DFT results

DFT-PBE predicts that the (110) surface of ordered Hf0.5Ti0.5N (space group P4/mmm) (8.8 Å thick) has a N(E) within ~0.2 eV of E_F of 0.531 states/eV per atom. SevenNet-l3i5 (machine-learned potential) gives the (100) surface of ordered Mg0.5Zn0.5O (space group Cmmm) (7.8 Å thick) a surface energy γ of 2.55 J m-2. rev-vdW-DF2 gives the In_Ge defect in α-GeS (x_In = 25%) (remark: doubtful) a cell parameter along the b axis of 3.746 Å, a c-axis length of 4.132 Å and a volume change per atom of 0.963 %. DFT-PBE gives monoclinic HfO2 a volume per atom of 11.7 Å³/atom. In experiments on it, the volume is 11.53 Å³/atom (diffraction). DFT-r2SCAN predicts that the (100) surface of O4ScTa (space group Cmmm) (6.7 Å thick) has an E_vac − E_CBM of 5.48 eV. DFT (LDA) gives the (100) surface of CaCu2Si2 (space group I4/mmm) (6.1 Å thick) (remark: doubtful: it includes the strain energy of another functional's geometry) a surface energy γ of 1.48 J m-2. DFT-PBE predicts that a thin (110)-oriented layer of Nb (~9 Å thick, outermost Nb replaced by Ag) has a WF of 4.17 eV. DFT-PBE gives a neutral Ga vacancy (site 3 of 3) in InGa3O6 (space group Cm) (30-atom cell, from the pure elements) a formation energy of 9.21 eV.